Computed values

r2SCAN gives hexagonal NbAs (niobium arsenide) [P63/mmc] a formation energy from the elements of -0.53 eV atom⁻¹. rigid-ion Morse (force field) predicts that rutile-type zirconium dioxide (+3.6% biaxial strain in the (001) plane) has an atomic volume of 13.4 Å3/atom. As measured, unstrained ZrO2 (P21/c) has a volume of 11.73 Å³/atom (298 K, diffraction). PBEsol predicts that hexagonal La2Sc2Si3 [P-6m2] has an atomic volume of 28.1 Å3/atom. PBE gives Pb2SSe [P21/m] (+1.2% uniaxial strain along [001]) a unit-cell edge length a of 10.56 Å, a lattice parameter b of 4.306 Å, a unit cell dimension c of 10.71 Å, a crystal density of 7.610 g/cm³, an average nearest-neighbour interatomic distance of 3.031 Å and a shortest Pb nearest-neighbour distance of 2.998 Å.